MgPd6Sc [#123] was studied in HSEsol, where its theoretical band gap equals 0.00 eV.
Within LDA, θ-Al2O3 is found to have a theoretical band gap of 4.80 eV. Experimentally, it has a band gap of 7.4 eV (θ).
Within HSE06+D3(BJ), a nanosheet of BiBrPo [#156] (2 layers) is found to have a theoretical band gap of 0.86 eV.
A (101) film of W2Mo (about 12 Å thick ({310} on the underlying cubic axes), with V for the outermost W) was studied in HSE06, where its theoretical band gap equals 0.00 eV.
Mg3RuSc4 [#123] was studied in BEEF-vdW, where its theoretical band gap equals 0.00 eV.
Within HSE06, Hg4O2SeTeTl8 [#12] is found to have a theoretical band gap of 0.00 eV.
Within MS1, the (100) surface of orthorhombic MgN2Sn (11.8 Å film) is found to have a theoretical band gap of 0.50 eV. Experiment gives bulk MgN2Sn (alloy, Fm-3m) a band gap of 2.3 eV.
Within HSE06, W5MoAl2 [P-4m2] is found to have a theoretical band gap of 0.00 eV.
Within HISS, the (11-20) surface of CaIn2LaPt4 [#187] (4.6 Å film) is found to have a theoretical band gap of 0.00 eV.
The (0001) surface of ScFe6Ge4 [R-3m] (6.5 Å film) was studied in PBEsol (remark: not the ground state), where its theoretical band gap equals 0.00 eV.
A nanosheet of CrCu2Se4 [#121] (1 layer) was studied in r2SCAN, where its theoretical band gap equals 0.27 eV.
BaSiO3 [R-3m] was studied in r2SCAN, where its theoretical band gap equals 4.29 eV.
NiRuScZn [#216] was studied in HSE06, where its theoretical band gap equals 0.00 eV.
Within HSE06, ordered Li2SiSe1.5S1.5 [#1] is found to have a theoretical band gap of 3.39 eV.
Ag5Al3 [R3m] was studied in PBEsol, where its theoretical band gap equals 0.00 eV.
The (11-20) surface of C3Nb3Ti [#160] (6.2 Å film) was studied in HSE06, where its theoretical band gap equals 0.00 eV.
Within HISS, a nanosheet of S8Se2TaW4 [#8] (2 layers) is found to have a theoretical band gap of 0.00 eV.
Within PBEsol+DMFT, AlMoO4 [#65] is found to have a theoretical band gap of 0.00 eV.
Within mBEEF, Sc5CuS8 [F-43m] is found to have a theoretical band gap of 1.37 eV.
The (110) surface of InPtZn [#216] (4.3 Å film) was studied in HSE06, where its theoretical band gap equals 0.00 eV.
Within HISS, the (010) surface of Sc6Se5Zn [#12] (11.4 Å film) is found to have a theoretical band gap of 0.00 eV.
The (100) surface of Au2GaLaSi [#129] (6.5 Å film) was studied in HSE06, where its theoretical band gap equals 0.00 eV.
Within HISS, Pd8Te [#139] is found to have a theoretical band gap of 0.00 eV.
HfLaPt2Sc [#22] was studied in HSE06, where its theoretical band gap equals 0.00 eV.